Computed values

Formula & Space group & System & Method & Remark & Theoretical band gap [eV] & lab value \\
\hline
RbK4AuAs2 & R-3m & - & MS1 & - & 1.21 & - \\
NiPtAl$_{2}$ & #123 & - & LAK & - & 0.00 & - \\
Ta2WO8 & Cm & - & HISS & - & 3.82 & - \\
AgZn$_{2}$InO$_{4}$ & #121 & - & r²SCANh & - & 0.90 & - \\
Ge$_{3}$Si$_{4}$ & #166 & - & PBEsol & - & 0.45 & - \\
NbNi2Ga & Fm-3m & on the lattice of VNi2Ga & WC & - & 0.00 & unstrained NbNi2Ga (Fm-3m): band gap = 0 eV (a metal, no gap) \\
InGa3As3N & Pm & +3.6% uniaxial strain along [001] & r²SCAN+D3(BJ)-ATM & - & 0.00 & - \\
BaIn$_{2}$ & #194 & - & HSE06 & - & 0.00 & - \\
Sr$_{6}$SnS$_{8}$ & #225 & keeping the Ca$_{6}$SnS$_{8}$ lattice & RS-DDH & - & 2.45 & - \\
CdBe7S5Se3 & P3m1 & +0.5% biaxial strain in the (0001) plane & GLLB-SC & - & 3.44 & - \\
Na$_{2}$TiTeO$_{6}$ & #146 & -0.8% isotropic strain within the (0001) plane & M05 & - & 5.53 & - \\
rhombohedral BaTiO$_{3}$ & #160 & +1% isotropic strain within the (10-10) plane & AM05 & - & 2.32 & unstrained BaTiO3 (tetragonal, P4mm): band gap = 3.3 eV \\
ZnTiN2 & I-42d & +3.38% shear strain between [001] and [100] & SCAN+rVV10 & - & 1.97 & - \\
Na$_{3}$Hg$_{2}$In$_{3}$Te$_{8}$ & #81 & - & PBE0 & - & 1.85 & - \\
Ag$_{4}$Sn$_{2}$S$_{2}$Te$_{3}$Se & #1 & - & r²SCAN & - & 0.17 & - \\
Si$_{2}$GeSn & #8 & -1.5% strain along the [010] axis, no transverse cell relaxation & r²SCAN+SOC & doubtful: the gap is so narrow that the bands may be crossed or inverted & 0.08 & - \\
VRhZn & #129 & -1% isotropic strain within the (001) plane & r²SCAN & - & 0.00 & - \\
Ba$_{3}$MgO$_{4}$ & #194 & - & AK13 & - & 2.31 & - \\
Rb$_{2}$GaScO$_{4}$ & #10 & - & DD-PBE0 & - & 5.53 & - \\
ZrMo2N3 & R32 & - & SCAN+rVV10 & - & 0.00 & - \\
Pd$_{9}$AlIn$_{2}$ & #71 & +0.8% isotropic strain within the (001) plane & HSE06 & - & 0.00 & - \\
BaBeAsH & P3m1 & - & HSE06 & - & 2.11 & - \\
ScBiS$_{3}$ & #161 & - & PBEsol & - & 1.52 & - \\
KNa2ZnH5 & Immm & -1.5% biaxial strain in the (001) plane & TASK & - & 2.61 & - \\